{"compound": "YSc5ZrC4Sb2HF", "space_group": "R3m, #160", "method": "r2SCAN", "volume [Å³ per atom]": 15.6}
{"compound": "CrCuP2S6", "space_group": "P21/c, #14", "method": "HSE06", "computed least direct gap [eV]": 2.32}
{"compound": "PtBeMgO4", "space_group": "Pnma, #62", "method": "r2SCAN", "density [g/cm³]": 6.99, "energy above competing phases [meV/atom]": 5, "cohesive energy [eV/atom]": 5.21}
{"compound": "BeBaTe2", "space_group": "I4/mcm, #140", "method": "DD-r2SCANH with spin-orbit coupling", "computed band gap [eV]": 1.34}
{"compound": "TiHf2C3", "space_group": "P-3m1, #164", "method": "r2SCAN", "volume [Å³ per atom]": 11.7}
{"compound": "NiPd3Cu2In2", "space_group": "C2/m", "method": "r2SCAN", "volume [Å³ per atom]": 14.7}
{"compound": "Ti2Mg6N", "space_group": "P-3m1, #164", "method": "r2SCAN", "shear modulus [GPa]": 44, "Young's modulus [GPa]": 107}
{"compound": "MgGa2GeP4", "space_group": "I-4", "method": "the study of doping limits (r2SCAN, against HSE06's band edges)", "n-type doping limit below the conduction-band bottom [eV]": 0.46, "p-type doping limit above the valence-band top [eV]": 1.00, "lower doping limit [eV]": 0.46}
{"compound": "AlAuPd2 (001)", "space_group": "P4/mmm, #123", "method": "r2SCAN", "adsorption energy of F by r2SCAN [eV]": 0.22}
{"compound": "V2Mn2CaNa2SiO12", "space_group": "I41/acd, #142", "method": "r2SCAN", "net magnetic moment [μB per atom]": 0.00}
{"compound": "CrCuO4", "space_group": "P21/m, #11", "method": "r2SCAN+U+rVV10", "volume [Å³ per atom]": 11.7}
{"compound": "AuCu4Sc3 (113)", "space_group": "P4/mmm, #123", "method": "r2SCAN", "work function [eV]": 3.10}
{"compound": "Li6Cd2ZnSi3Se12", "space_group": "I-4", "method": "HSE06", "computed band gap with spin-orbit coupling [eV]": 3.50}
{"compound": "B2O3", "space_group": "P63/mcm, #193", "lab value": "B2O3 (P3121): volume 9.05 Å³/atom (diffraction)", "method": "r2SCAN", "volume [Å³ per atom]": 11.7}
{"compound": "GaSi22O48As", "space_group": "C2, #5", "method": "r2SCAN", "shear modulus [GPa]": 41, "Young's modulus [GPa]": 92}
{"compound": "IrSnSb", "space_group": "F-43m", "method": "r2SCAN", "bulk modulus [GPa]": 132}
{"compound": "CdLa2As4", "space_group": "Pm, #6", "method": "r2SCAN", "formation energy [eV per atom]": -1.08}
{"compound": "Al2AuTi (100)", "space_group": "P4/mmm, #123", "method": "r2SCAN", "surface energy [J/m²]": 1.83}
{"compound": "RbW2O4F5", "space_group": "P2/c", "method": "HSE06+D3", "net magnetic moment [μB per atom]": 0.00}
{"compound": "Sn", "space_group": "Ia-3, #206", "lab value": "Sn (β (white, tetragonal), I41/amd): density 7.298 g/cm³", "method": "r2SCAN+rVV10", "density [g/cm³]": 6.24, "energy above competing phases [meV/atom]": 77, "states at Fermi level [per eV per atom]": 0.19}
{"compound": "Pt3Pd12Fe", "space_group": "Im-3m, #229", "system": "hydrogen interstitial", "method": "r2SCAN", "binding energy of one added H atom [eV]": -0.03, "volume that one added H atom takes up [Å³]": 2.5, "change of the cell's net moment with one H atom added [μB]": -0.81, "net moment lost on adding one H atom [μB]": 0.81}
{"compound": "Ag6CaO8", "space_group": "Fm-3m, #225", "method": "r2SCAN", "net magnetic moment [μB per atom]": 0.00}
{"compound": "InZn4Mg11S16", "space_group": "I-42m, #121", "method": "r2SCAN", "formation energy [eV per atom]": -1.37}
{"compound": "AlW2", "space_group": "P4/nmm, #129", "method": "r2SCAN", "computed band gap [eV]": 0.00}
{"compound": "In31GdAs32", "space_group": "P-43m, #215", "method": "r2SCAN+rVV10", "remark": "the magnetic order is undecided", "net magnetic moment [μB per atom]": 0.11}
{"compound": "Mn4GeSi", "space_group": "P4mm, #99", "method": "r2SCAN", "shear modulus [GPa]": 59, "Young's modulus [GPa]": 150}
{"compound": "Be4W3Ti3Si2 (104)", "space_group": "Amm2, #38", "method": "r2SCAN", "surface energy [J/m²]": 3.02}
{"compound": "Zn2MgO3", "space_group": "P31m, #157", "lab value": "Zn2MgO3 (alloy, P63mc): band gap 3.99 eV (film, optical transmission)", "method": "HSE06", "computed band gap [eV]": 3.26}
{"compound": "Mg4Sn2Te3I6", "space_group": "P-3m1", "method": "r2SCAN+rVV10", "net magnetic moment [μB per atom]": 0.00}
{"compound": "Ba2Be2ZrO6", "space_group": "C2/m", "method": "HSE06", "computed band gap [eV]": 5.95}
{"compound": "AgLa3Sb2Te2", "space_group": "Cc, #9", "method": "r2SCAN+rVV10", "computed band gap [eV]": 0.33}
{"compound": "V3Ba5O12F", "space_group": "P63/m, #176", "method": "derived from the study of a defect (r2SCAN, against HSE06's band edges), and from the study of self-trapping (r2SCAN, with the carrier's self-interaction removed)", "cost of replacing a hole by a proton [eV]": -1.48}